DFT results

Formula	Symmetry	Case	Theory	Remark	Result	experiment
trigonal Al2NP	P3m1, #156	-	PBE	without LO-TO splitting	top zone-centre optical mode 631 cm⁻¹	-
hexagonal Pt4Pb3Si3	P-6m2, #187	-	PBE	-	crystal density 10.98 g/cm^3; mean nearest-neighbour distance 2.572 Å; lattice constant a 3.864 Å; unit-cell parameter c 17.37 Å; average distance from the Pb site to its first coordination shell 2.979 Å	-
tetragonal TiNb3CN3	P4/mmm, #123	-2% biaxial strain in the (001) plane	PBEsol	-	average in-plane normal stress (+ tensile, − compressive) -16.77 GPa	-
monoclinic SiGe	Cm, #8	+1% biaxial strain in the (001) plane	Tersoff (force field)	-	E(ε) − E(0) 2.499 meV per atom; average in-plane normal stress (+ tensile, − compressive) 1.849 GPa	-
cubic Ta	Im-3m, #229	+4.5% biaxial strain in the (110) plane, other dimensions held	PBEsol+SOC	-	D(E) averaged from about 0.2 eV below to about 0.2 eV above E_F 1.589 states/eV per atom; ⟨v_F⟩ 5.043 10⁵ m/s	-
tetragonal NbN	I4_1md, #109	-	PBE	-	crystal density 8.116 g/cm^3; mean nearest-neighbour distance 2.224 Å; lattice constant a 2.910 Å; unit-cell parameter c 10.33 Å; mean distance d_avg of the 6 nearest atoms from the N site 2.239 Å	NbN (δ, cubic, B1 (rock-salt), Fm-3m): density 8.47 g/cm³ (calculated from X-ray lattice constants)
trigonal Cd3MgSe2Te2	P3m1, #156	-	SevenNet-l3i5+D3(BJ) (machine-learned potential)	-	average volume per atom 31.2 Å^3/atom	-
Al4Te2SeS	-	isolated sheet	PBE	-	formation enthalpy -0.54 eV atom⁻¹	-
rhombohedral BiSbSe2Te	R3m, #160	-1.2% biaxial strain in the (0001) plane	r2SCAN+D3(BJ)	-	theoretical electronic band gap 0.59 eV	unstrained BiSbSe2Te (alloy, R-3m): band gap 0.16 eV (300 K, onset of infrared transmittance)
monoclinic GaAlAs2	Cm, #8	+1.6% uniaxial strain along [100]	MACE-MPA-0+D3(BJ) (machine-learned potential)	-	E(ε) − E(0) 2.108 meV per atom; uniaxial stress (+ tensile, − compressive) 1.851 GPa	-
trigonal Li2MnF6	P-31c, #163	+3% uniaxial strain along [0001]	PBE	-	net magnetization 0.33 Bohr magnetons per atom	-
trigonal In3Ga2AsN6	P3m1, #156	-	PET-OMAD-S (machine-learned potential)	-	average volume per atom 13.9 Å^3/atom	-
monoclinic Cr3Te4	-	-3% biaxial strain in the (010) plane	PET-OMat-S (machine-learned potential)	-	average volume per atom 23.9 Å^3/atom	-
orthorhombic Au3Pd	Pmmn, #59	-	LAK	doubtful: it includes the strain energy of another functional's geometry	formation enthalpy -0.04 eV atom⁻¹	Au3Pd (alloy, Fm-3m): formation enthalpy -32 kJ/mol (298 K, direct reaction calorimetry)
Mo2CoNi	P2/m	on the lattice of Fe2CoNi	WC	-	D(E) averaged from about 0.2 eV below to about 0.2 eV above E_F 1.076 states/eV per atom; ⟨v_F⟩ 3.009 10⁵ m/s	-
orthorhombic Ni4SiGe3	Pmn2_1, #31	+1% uniaxial strain along [001]	vdW-DF-cx	-	D(E) averaged from about 0.4 eV below to about 0.4 eV above E_F 0.293 states/eV per atom	-
orthorhombic WMo3Te8	Imm2, #44	-	r2SCAN+rVV10	-	formation enthalpy -0.25 eV atom⁻¹	-
orthorhombic Mo2SSe3	Pmn2_1, #31	-2.4% biaxial strain in the (001) plane, other dimensions held	r2SCAN+D3(BJ)	doubtful	average electron effective mass 0.49 m_0	-
hexagonal PtAu	P-6m2, #187	-	r2SCAN	-	K_0 207 GPa	-
orthorhombic Fe7Co	Immm, #71	-	MEAM (force field)	-	arithmetic mean of the Voigt and Reuss shear moduli 82.06 GPa; Young's modulus E in the Hill approximation 214.5 GPa; Poisson's ratio (Voigt–Reuss–Hill average) 0.307; longitudinal acoustic velocity (polycrystalline average) 6.073 km s⁻¹; v_t (polycrystal) 3.204 km s⁻¹; elastic Debye temperature θ_D 470.0 K	-
rhombohedral Ta2TiC2	R-3m, #166	-	PBEsol	-	crystal density 11.86 g/cm^3; mean nearest-neighbour distance 2.151 Å; lattice constant a 3.093 Å; unit-cell parameter c 21.98 Å; mean distance d_avg of the 6 nearest atoms from the Ti site 2.187 Å	-
orthorhombic Cd2ZnTe3	Imm2, #44	-1% biaxial strain in the (010) plane	PBEsol	-	average electron effective mass 0.06 m_0	-
monoclinic Cd4CuGaO6	P2/m, #10	at 6 GPa	r2SCAN	-	D(E) averaged from about 0.4 eV below to about 0.4 eV above E_F 0.154 states/eV per atom	-
ε-Cu3Sn	Pmmn, #59	-2% uniaxial strain along [001]	PBEsol	-	D(E) averaged from about 0.2 eV below to about 0.2 eV above E_F 0.262 states/eV per atom; E(ε) − E(0) 1.791 meV per atom; uniaxial stress (+ tensile, − compressive) -1.773 GPa	-